Simulation summary

Task: estimate the r2SCAN meta-GGA result for a (110)-oriented surface of G-phase Fe$_{6}$Ni$_{16}$Si$_{7}$.
Answer: surface energy 2.1 J/m2

Task: estimate the r2SCAN meta-GGA result for a (111)-oriented surface of Ca1 La1 Mg1 O6 Ta1 (Pc, no. 7).
Answer: surface energy 1.4 J/m2

Task: estimate the r²SCAN+rVV10 result for Pb2PtSn3O12 (P2/c).
Answer: formation energy -1.4 eV/atom

Q: What does r²SCAN+rVV10 give for Se12 Sn1 Th4 Y2 (C2/m, no. 12)?
A: The density is 5.94 g/cm³ and the cohesive energy is 5.48 eV/atom.

Q: What does DD-r²SCANH with spin-orbit coupling give for LiYSnWO6 (P21)?
A: The excess of the least direct gap over the band gap by DD-r2SCANH is 0.10 eV.

Task: estimate the r²SCAN+rVV10 result for TiTa2S9 (P21/m).
Answer: volume 18 Å³/atom

Task: estimate the r2SCAN meta-GGA result for As17 Si4 Sm18 (P$\bar{3}$m1, no. 164) (element: Si).
Answer: surface energy of the lowest termination of the easiest face 1.08 J/m², work function of the lowest termination of the easiest face 5.32 eV and share of Si in the easiest face as seen from above 84 %

Q: What does r2SCAN meta-GGA give for Ba2 Hf1 O6 Os1 (Fm$\bar{3}$m, no. 225)?
A: The largest atomic moment is 0.99 μB, the magnetisation is 0.17 T, the size of the spin polarisation at Fermi level is 100 % and the lead of parallel spins over the best other order is 74 meV per magnetic atom.

Task: estimate the r²SCAN+rVV10 result for Nb2Te3SeI4 (P1).
Answer: shear modulus 13 GPa and Young's modulus 33 GPa

Task: estimate the r2SCAN meta-GGA result for AlBO$_{3}$ (aluminum orthoborate) (P2$_{1}$/c, no. 14).
Answer: density 3.69 g/cm³ and cohesive energy 6.58 eV/atom

Q: What does r²SCANh give for As1 Cr1 Ge10 Ru12 (P3, no. 143)?
A: The density is 10.12 g/cm³ and the energy above competing phases is 72 meV/atom.

Task: estimate the r²SCAN+rVV10 result for NaLi2Mg6Ga3Te12 (I-42m).
Answer: shear modulus 12 GPa and Young's modulus 32 GPa

Q: What does r2SCAN meta-GGA give for Cu4 Ge1 Mg5 (P321, no. 150)?
A: The density is 4.62 g/cm³, the energy above competing phases is 58 meV/atom, the cohesive energy is 2.93 eV/atom and the states at Fermi level is 0.19 per eV per atom.

Task: estimate the r2SCAN meta-GGA result for Ca2 Pd6 Y7 (R3, no. 146).
Answer: magnetic moment 0.0 μB/atom

Task: estimate the r²SCAN+rVV10 result for Sc4As2S3 (P-3m1).
Answer: formation energy -1.8 eV/atom

Task: estimate the r²SCAN+rVV10 result for Ag1 Cs1 I2 (Pcca, no. 54).
Answer: volume 42 Å³/atom

Task: estimate the r2SCAN meta-GGA result for In1 Li1 Mg6 S8 (Fm$\bar{3}$m, no. 225).
Answer: formation energy -1.5 eV/atom

Q: What does HSE06 hybrid DFT give for Ca1 La1 Li1 O6 W1 (P$\bar{1}$, no. 2)?
A: The calculated band gap is 4.7 eV.

Task: estimate the HSE06 hybrid DFT result for Ba1 S4 Zn3 (P3$_{1}$21, no. 152).
Answer: calculated least direct gap 3.21 eV and calculated band gap with spin-orbit coupling 3.19 eV

Q: What does PBEsol, with faces that a learned potential relaxed and DFT didn't give for Be1 K2 Se4 Sn1 (I$\bar{4}$2m, no. 121)?
A: The formation energy of a 5 nm particle, from slabs that a learned potential relaxed and DFT didn't is -0.734 eV per atom.

Task: estimate the r2SCAN meta-GGA result for CaYCuAs2 (P63mc).
Answer: bulk modulus 73 GPa

Q: What does Slack's formula on r²SCAN's elastic constants give for sillimanite (Al$_{2}$SiO$_{5}$) (Pnma, no. 62)?
A: The lattice thermal conductivity at 300 K by Slack's formula is 9.6 W/(m K).
Experiment gives it a thermal conductivity of 10.8 W/(m K) (polycrystal, 97% dense, 308 K, steady-state).

Task: estimate the r²SCAN+rVV10 result for β-magnesium arsenide (spin polarisation off).
Answer: calculated band gap 1.4 eV
As measured, Mg3As2 (cubic, Ia-3) has a band gap of 2.6 eV.

Q: What does r2SCAN meta-GGA give for Bi2 Ca3 Pd15 (P$\bar{6}$m2, no. 187)?
A: The magnetic moment is 0.0 μB/atom.

Q: What does r2SCAN meta-GGA give for Th4N5 (R-3m)?
A: The bulk modulus is 161 GPa.

Task: estimate the r2SCAN meta-GGA result for HfZr2TiFe6Al2 (P3m1).
Answer: bulk modulus 135 GPa

Q: What does r²SCAN+rVV10 give for ThTe2 (P-3m1)?
A: The shear modulus is 12 GPa and the Young's modulus is 30 GPa.

Q: What does r2SCAN meta-GGA give for a (001)-oriented surface of La1 Lu1 Sb1 (I4/mmm, no. 139)?
A: The work function is 2.2 eV.

Q: What does learned potential, on a structure that it relaxed and DFT didn't give for a (20$\bar{2}$1)-oriented surface of Ir3 Pd13 Sb16 (P$\bar{3}$m1, no. 164)?
A: The adsorption energy of H by a learned potential, on a structure that it relaxed and DFT didn't is -0.28 eV.

Q: What does r2SCAN meta-GGA give for In3 N1 (Pm$\bar{3}$m, no. 221)?
A: The formation energy is 0.8 eV/atom.

Task: estimate the HSE06 with spin-orbit coupling where it matters, averaged at 300 K, over all directions result for Cl3 Ge1 Tl1 (P2$_{1}$2$_{1}$2$_{1}$, no. 19).
Answer: mean hole mass in HSE06 1.36 mₑ

Task: estimate the r2SCAN meta-GGA result for a (111)-oriented surface of B6 Ba8 N12 Zn1 (Fd$\bar{3}$m, no. 227).
Answer: surface energy 0.7 J/m2